Simulation summary

| formula | space group | expt. | method | remark | result |
|---|---|---|---|---|---|
| YPtGa | Pnma | - | DFT (PBE) | - | K_0 113 GPa |
| trigonal VSrLiO₄ | P31c, No. 159 | - | r2SCAN meta-GGA | - | calculated direct gap E_g^dir 3.90 eV |
| Li2NbReAl2 | P4/nmm | - | r2SCAN meta-GGA | - | magnetic moment 0.0 μB/atom |
| rhombohedral PtZnF₆ | R3̄, No. 148 | volume = 12.37 Å³/atom (diffraction) | r2SCAN meta-GGA | - | average volume per atom 12 Å^3/atom |
| rhombohedral RuMnF₆ | R3̄, No. 148 | - | r2SCAN+U | the magnetic order is undecided | magnetic moment 0.4 μB/atom |
| rhombohedral EuCaAs | R3m, No. 160 | - | r2SCAN meta-GGA | - | mass density 4.10 g cm⁻³; decomposition energy (negative if stable) 123 meV atom⁻¹; atomisation energy per atom 3.42 eV per atom; DOS at the Fermi level 0.45 per eV per atom |
| tetragonal TlMn₂AsTe | I4mm, No. 107 | - | PBE, unrelaxed | - | average altermagnetic spin-splitting energy at the PBE level 0.183 eV; maximum altermagnetic spin splitting (PBE) 0.63 eV; highest magnetic moment on any atomic site at the PBE level 3.66 μB |
| cubic Al₁₆ZrMg₁₂ | I4̄3m, No. 217 | - | DFT (PBEsol) | - | magnetic moment 0.0 μB/atom |